Computed values

Q: What does r²SCAN give for a 2D sheet of gamma-indium monoselenide (R3m, #160) (2L)?
A: The ionization potential (IP) is 5.91 eV.

Task: estimate the GGA-PBEsol result for a rock-salt indium phosphide(1 1 0) slab (film 7.8 angstroms in thickness).
Answer: work function φ 4.90 eV
In experiments on InP (F-43m), the work function is 4.65 eV ((110) face).

Q: What does PBE+rVV10L give for a Ga-on-Sn substitution in rhombohedral Mg₂SnSiO₆ (R3, #146) (1 in every 4 substituted)?
A: The total spin magnetic moment of the cell is 0.998 μB and the highest spin moment of any atom is 0.095 μB.

Q: What does GGA-PBEsol give for L11 CoPt (R-3m, #166)?
A: The volume per atom is 13.1 A^3/atom.
In experiments on CoPt (P4/mmm), the volume is 13.34 Å³/atom (diffraction).

Q: What does GGA-PBEsol give for a Zn-on-Al substitution (site 3 of 5) in triclinic GaAl₅As₄Sb₂ (P1, #1) (1 in every 10 substituted)?
A: The substitution energy is 0.83 eV.

Q: What does LDA give for rhombohedral ScGaAl₂O₆ (R3, #146)?
A: The calculated band gap E_g is 4.71 eV.

Task: estimate the GGA-PBE result for orthorhombic ordered Sn₀.₅Si₀.₅O₂ (Cmmm, #65).
Answer: calculated minimum direct band gap 1.919 eV

Task: estimate the r²SCAN result for a tetragonal tin disulfide(1 1 0) slab (I-42d, #122) (film 7.8 angstroms in thickness).
Answer: average nearest-neighbor distance ⟨d_NN⟩ 2.339 Å, slab thickness d between the centres of the outermost atoms 7.909 Å and minimum atomic pair distance r_min 2.207 Å

Task: estimate the GGA-PBEsol result for a tetragonal In₂BAlN₄(1 0 0) slab (I-4, #82) (film 4.6 angstroms in thickness).
Answer: average nearest-neighbor distance ⟨d_NN⟩ 1.752 Å, slab thickness d between the centres of the outermost atoms 3.105 Å and minimum atomic pair distance r_min 1.519 Å

Task: estimate the r²SCAN result for a 2D sheet of rhombohedral KYF₂I₂ (R3m, #160) (3L) (remark: doubtful).
Answer: work function φ 6.73 eV

Q: What does r²SCAN give for an As-on-S substitution (site 1 of 2) in hexagonal tungsten sulfoselenide (P-6m2, #187) (1 in every 12 substituted) (remark: doubtful: it includes the strain energy of another functional's geometry)?
A: The substitution energy is 2.09 eV.

Q: What does GGA-PBEsol give for L21 LuCu₂In?
A: The D(E) averaged from about 0.2 eV below to about 0.2 eV above E_F is 0.328 states/eV per atom and the average v_F is 7.237 10⁵ m/s.

Q: What does SevenNet-l3i5 (machine-learned potential) give for the neutral I vacancy in hexagonal La₂Al₂I (P6₃/mmc, #194) (30 atoms per supercell, pure elements as reference)?
A: The formation energy is 2.88 eV.

Q: What does GGA-PBEsol give for a neutral Mo antisite on the W site in hexagonal ordered W₀.₅Mo₀.₅Se₂ (P-6m2, #187) (24 atoms per supercell, pure elements as reference) (remark: doubtful: it includes the strain energy of another functional's geometry)?
A: The formation energy is -0.34 eV.

Task: estimate the LDA result for a tetragonal TiCo₂Al(1 1 0) slab (P4/mmm, #123) (film 8.3 angstroms in thickness).
Answer: D(E) averaged from about 0.2 eV below to about 0.2 eV above E_F 0.465 states/eV per atom

Q: What does PBE+D3(BJ) give for ε-gallium telluride?
A: The ΔE_f is -0.31 eV per atom.
When GaTe (C2/m) is measured, the formation enthalpy is -78.8 kJ/mol (298 K, calorimetry).

Task: estimate the GGA-PBEsol result for the (111) surface of cubic BaF2 (Fm-3m) (18.0 Å film).
Answer: ionization potential (IP) 7.27 eV

Q: What does GGA-PBEsol give for a cubic V₂HfSi(1 1 0) slab (Fm-3m, #225) (film 8.6 angstroms in thickness) (remark: doubtful)?
A: The D(E) averaged from about 0.2 eV below to about 0.2 eV above E_F is 1.149 states/eV per atom.

Q: What does LDA give for a 2D sheet of monoclinic BiSbSe₃ (C2/m, #12) (1-layer slab)?
A: The electron affinity χ is 5.15 eV.

Task: estimate the AM05 result for orthorhombic NiPdSi₂ (Pmn2₁, #31).
Answer: calculated band gap E_g 0.00 eV

Q: What does GGA-PBEsol give for tetragonal W₂MoSi₆ (I4/mmm, #139)?
A: The bulk modulus K is 228 GPa.

Q: What does PBE0 give for monoclinic Al₆Sb₂PAs₃ (Cm, #8)?
A: The calculated band gap E_g is 2.48 eV.

Task: estimate the rev-vdW-DF2 result for 2H-WTe2 (P63/mmc).
Answer: volume per atom 25.6 A^3/atom

Task: estimate the PBE+D3(BJ) result for a 2D sheet of alpha-magnesium chloride (R-3m, #166) (3L).
Answer: average nearest-neighbor distance ⟨d_NN⟩ 2.501 Å and z_max − z_min of the atomic positions 14.48 Å

Task: estimate the PBE+D3(BJ) result for the (100) surface of GeSiO4 (Cmmm) (12.3 Å film).
Answer: ionization potential (IP) 8.03 eV

Q: What does GGA-PBE give for the neutral Al vacancy (site 3 of 3) in monoclinic ordered Ba₀.₅Sr₀.₅Al₄ (C2/m, #12) (30 atoms per supercell, pure elements as reference)?
A: The formation energy is 1.21 eV.

Q: What does r²SCAN give for NaSi2N3 (Cm)?
A: The a-axis length is 5.484 Å, the unit-cell parameter b is 9.454 Å and the c is 4.872 Å.

Task: estimate the GFN1-xTB (tight binding) result for hexagonal Ti₃MoW₂Se₁₂ (P-62m, #189).
Answer: volume per atom 19.1 A^3/atom

Task: estimate the LDA result for a 2D sheet of monoclinic AlNbN₂Br₂ (Pm, #6) (1-layer slab) (remark: doubtful: it includes the strain energy of another functional's geometry).
Answer: ΔE_f -1.11 eV per atom

Q: What does GGA-PBEsol give for orthorhombic PNbO₄ (Cmmm, #65)?
A: The volume per atom is 9.4 A^3/atom.

Q: What does GGA-PBE give for cubic BaZrO3 (Pm-3m)?
A: The bulk modulus K is 150 GPa.

Task: estimate the WC result for cubic Hf₃NbN₄ (Pm-3m, #221).
Answer: D(E) averaged from about 0.4 eV below to about 0.4 eV above E_F 0.385 states/eV per atom